Computed values

rhombohedral Hg8 S3 Se5 (R3m, No. 160) by GGA-PBEsol (remark: metallic, and in good metals electrons carry most of the heat; the lattice part leaves out scattering by electrons, so may be too high) → lowest q = 0 optical phonon frequency ν$_{opt}$ (minus sign if imaginary) 12.78 cm-1, average κ$_{L}$ at 300 K 0.894 W/(m·K), lattice thermal conductivity perpendicular to the c axis at 300 K 0.834 W/(m·K), c-axis component of the lattice thermal conductivity tensor at 300 K 1.016 W/(m·K), Tr(κ$_{L}$)/3 at 300 K with zero isotopic mass variance 0.897 W/(m·K)
tetragonal palladium gold indium antimonide PdAu$_{2}$InSb$_{2}$ (P$\bar{4}$m2, No. 115) by PET-OMat-S (machine-learned potential) → lowest q = 0 optical phonon frequency ν$_{opt}$ (minus sign if imaginary) -36.43 cm-1
hexagonal diamond Si (P63/mmc), +1% uniaxial strain along [0001], other dimensions held by r2SCAN meta-GGA → lowest q = 0 optical phonon frequency ν$_{opt}$ (minus sign if imaginary) 113.7 cm-1
monoclinic F5 Ge1 In1 (C2/c, No. 15) by r2SCAN meta-GGA → lowest q = 0 optical phonon frequency ν$_{opt}$ (minus sign if imaginary) 14.91 cm-1, orientationally averaged electronic relative permittivity ε$_{r}$,∞ 2.574, long-wavelength refractive index n$_{∞}$ averaged over polarisation directions 1.605
orthorhombic ZrSn intermetallic (Cmcm, No. 63) by r2SCAN meta-GGA → lowest q = 0 optical phonon frequency ν$_{opt}$ (minus sign if imaginary) 56.93 cm-1
CsBi2F7 (Cmmm), +1.5% uniaxial strain along [001], other dimensions held by PET-MAD-S 1.6 (machine-learned potential) → lowest q = 0 optical phonon frequency ν$_{opt}$ (minus sign if imaginary) -45.94 cm-1
FrLuTe2 (P63/mmc) by r2SCAN+D3(BJ) → lowest q = 0 optical phonon frequency ν$_{opt}$ (minus sign if imaginary) 25.92 cm-1, orientationally averaged electronic relative permittivity ε$_{r}$,∞ 6.138, long-wavelength refractive index n$_{∞}$ averaged over polarisation directions 2.478, birefringence Δn (n$_{e}$ − n$_{o}$) -0.178
LaPdMnGe2 (I-4m2) by SevenNet-0 (machine-learned potential) → lowest q = 0 optical phonon frequency ν$_{opt}$ (minus sign if imaginary) 56.16 cm-1
tetragonal Hf1 O4 Si1 (I4$_{1}$/amd, No. 141), +1.5% strain along the [001] axis, no transverse cell relaxation by GGA-PBEsol → lowest q = 0 optical phonon frequency ν$_{opt}$ (minus sign if imaginary) 144.9 cm-1
orthorhombic Ge2 Sn3 (Imma, No. 74) by GGA-PBEsol → lowest q = 0 optical phonon frequency ν$_{opt}$ (minus sign if imaginary) 35.57 cm-1
Y8Si5C (I-4), -1.2% biaxial strain in the (001) plane by PET-OMat-S (machine-learned potential) → lowest q = 0 optical phonon frequency ν$_{opt}$ (minus sign if imaginary) -42.38 cm-1
tetragonal calcium hafnium selenide Ca$_{2}$HfSe$_{4}$ (I4/mmm, No. 139) by r2SCAN meta-GGA → lowest q = 0 optical phonon frequency ν$_{opt}$ (minus sign if imaginary) -88.25 cm-1
tetragonal titanium niobium nitride TiNb$_{2}$N (P4/nmm, No. 129), keeping the HfNb$_{2}$N lattice by HSE12s → lowest q = 0 optical phonon frequency ν$_{opt}$ (minus sign if imaginary) 77.98 cm-1
monoclinic As2 O7 Zn2 (C2/m, No. 12), keeping the Mn$_{2}$As$_{2}$O$_{7}$ lattice by PET-OMat-S (machine-learned potential) → lowest q = 0 optical phonon frequency ν$_{opt}$ (minus sign if imaginary) -87.97 cm-1
triclinic As4 O1 S3 (P1, No. 1), +3% (001) biaxial strain, out-of-plane dimension fixed by r2SCAN+D3(BJ) → lowest q = 0 optical phonon frequency ν$_{opt}$ (minus sign if imaginary) 56.50 cm-1
SrCo3Ga2 (P6/mmm), on the lattice of SrIr3Ga2 by PET-OMat-S (machine-learned potential) → lowest q = 0 optical phonon frequency ν$_{opt}$ (minus sign if imaginary) -38.76 cm-1
rhombohedral sodium lithium molybdenum fluoride NaLi$_{2}$MoF$_{6}$ (R$\bar{3}$, No. 148), under uniaxial strain of +1.5% in the [0001] direction by GGA-PBEsol → lowest q = 0 optical phonon frequency ν$_{opt}$ (minus sign if imaginary) 108.6 cm-1
tetragonal strontium calcium fluoride SrCaF$_{4}$ (P4/mmm, No. 123) by r2SCAN meta-GGA → lowest q = 0 optical phonon frequency ν$_{opt}$ (minus sign if imaginary) 159.8 cm-1, average κ$_{L}$ at 300 K 6.705 W/(m·K), lattice thermal conductivity perpendicular to the c axis at 300 K 7.308 W/(m·K), c-axis component of the lattice thermal conductivity tensor at 300 K 5.502 W/(m·K), Tr(κ$_{L}$)/3 at 300 K with zero isotopic mass variance 6.723 W/(m·K) [measured: SrCaF4 (alloy, Fm-3m): thermal conductivity 3.38 W/(m K) (295 K)]
monoclinic O1 P2 Zr2 (C2/m, No. 12), -1% (100) biaxial strain by r2SCAN meta-GGA → lowest q = 0 optical phonon frequency ν$_{opt}$ (minus sign if imaginary) 103.8 cm-1
cubic NbAl intermetallic (Fd$\bar{3}$m, No. 227) by GGA-PBEsol → lowest q = 0 optical phonon frequency ν$_{opt}$ (minus sign if imaginary) 198.4 cm-1
Ni3Sn (I4/mmm), -3% biaxial strain in the (110) plane, other dimensions held by PET-MAD-S 1.6 (machine-learned potential) → lowest q = 0 optical phonon frequency ν$_{opt}$ (minus sign if imaginary) 176.1 cm-1
tetragonal Nb$_{3}$CrMo$_{4}$ intermetallic (P4/mmm, No. 123), keeping the Nb$_{3}$TiMo$_{4}$ lattice by PET-OMat-S (machine-learned potential) → lowest q = 0 optical phonon frequency ν$_{opt}$ (minus sign if imaginary) 55.34 cm-1
chalcopyrite CuGaTe$_{2}$, under uniaxial strain of +0.75% in the [001] direction by MACE-MPA-0 (machine-learned potential) → lowest q = 0 optical phonon frequency ν$_{opt}$ (minus sign if imaginary) 60.72 cm-1
Hf2In2N (R-3m), at 4 GPa by GGA-PBEsol → lowest q = 0 optical phonon frequency ν$_{opt}$ (minus sign if imaginary) 55.28 cm-1